DFT results

RbCuZrTeSe2 [Cmcm]; r2SCAN+rVV10; energy of formation -1.19 eV/atom
TiV5W3Ag(001) surface [Pmma]; DFT (r2SCAN); work function 4.11 eV
TiReSi4(101) surface [P4/mmm]; DFT (r2SCAN); surface energy 1.71 J/m2
Ba24In16GaP31 [P1]; HSEsol; volume 29.4 Å³/atom
LiTaO2 [R-3m]; DFT (r2SCAN); theoretical band gap 2.14 eV
Tl2CdGeTe4 [I-42m]; r2SCAN+rVV10; density 7.21 g/cm³; energy above competing phases -14 meV/atom; cohesive energy 2.82 eV/atom
PbTiI6 [C2/c]; r2SCAN+rVV10; net moment 0.00 μB/atom
Hg3ZnTe4 [I-42m], start: HSE06; G0W0@HSE06; least direct gap by G0W0 from HSE06 0.60 eV; excess of the least direct gap over the band gap by G0W0 from HSE06 0.00 eV
LaCo4Ga [Cmmm]; DFT (r2SCAN); volume 15.4 Å³/atom
Ta2MoOs [Fm-3m]; DFT (r2SCAN); mean energy of a set of vacancies 2.65 eV
ZnTa2N4(100) surface [Fd-3m]; DFT (r2SCAN); ionization energy 5.00 eV
Y2O3 [P42/nmc]; DFT (r2SCAN); bulk modulus 122 GPa; vs experiment: Y2O3 (Ia-3): bulk modulus 145 GPa
Y2BeB2O7 [P-421m]; an estimate of Ce³⁺'s light (PBEsol ΔSCF and a learned potential's force constants); estimated Stokes shift of Ce³⁺ 0.11 eV; estimated width of each of Ce³⁺'s two emission bands at 300 K 144 meV
Mg4Co7Ge [P-3m1]; DFT (r2SCAN) (remark: the magnetic order is undecided); largest atomic moment 2.01 μB; magnetisation 0.00 T; size of the spin polarisation at Fermi level 0.00 %; lead of parallel spins over the best other order -3.9 meV per magnetic atom
FeB2 [Pmma]; DFT (r2SCAN); shear modulus 167 GPa; Young's modulus 400 GPa
ZrNi2Zn3(101) surface [Imm2]; RPBE; adsorption energy of N by RPBE 0.12 eV